DFT results

Formula	Space group	Case	Theory	Remark	Result	lab value
Hf₃Se₈Ti	-	freestanding sheet, +0.5% in-plane uniaxial strain perpendicular to the shortest lattice vector	DFT-PBEsol	-	E_vac − E_VBM 5.49 eV	-
Sn5Si9	R3m	-2.4% uniaxial strain along [11-20]	DFT-PBE	-	calculated VBM–CBM gap 0.00 eV	-
Y6InGaN8	C2/m	-	DFT (LDA)	-	harmonic average of the effective mass of holes over crystal directions 0.677 mₑ	-
In₂SSe	#187	P6̄m2 atomic arrangement with 0% mixed pairs	HSE06@PBE	-	calculated VBM–CBM gap 1.12 eV	-
Ge₃Si	#156	under uniaxial strain of -1.5% in the [0001] direction, other dimensions fixed	GFN1-xTB (tight binding)	-	ΔE vs. the undeformed cell 2.422 meV atom⁻¹; uniaxial stress (tension positive) -2.192 GPa	-
As₂SrZr	#166	-	rev-vdW-DF2	-	calculated VBM–CBM gap 0.00 eV	-
RhRu₂	#63	under biaxial strain of -2% in the (100) plane	WC	-	electronic density of states near the Fermi level (within about 0.2 eV) 0.819 states/eV per atom	-
vacancy-ordered double perovskite Cs2SnCl6	Fm-3m	+2.4% uniaxial strain along [001], other dimensions held	r2SCAN+D3(BJ)	doubtful	harmonic average of the effective mass of holes over crystal directions 1.745 mₑ	-
NbPtSe4	P21/m	-	rev-vdW-DF2	-	volume per atom 21.6 A^3/atom	-
AlCo	Pm-3m	on the lattice of TiCo	DFT-r2SCAN	-	Debye characteristic temperature from elastic data 444.2 K	unstrained AlCo (Pm-3m): Debye temperature 630 K (calorimetric, adiabatic low-temperature calorimetry)
SnSi6C7	R3m	at 2 GPa	PET-OMat-S (machine-learned potential)	-	volume per atom 11.2 A^3/atom	-
tetragonal perovskite barium metatitanate	-	under uniaxial strain of +2.4% in the [110] direction, other dimensions fixed	DFT-PBEsol	-	calculated lowest direct band-gap energy E_dir 2.059 eV	unstrained BaTiO3 (tetragonal, P4mm): smallest direct gap 3.13 eV (single crystal, 298 K, from k^2 extrapolation, optical absorption edge)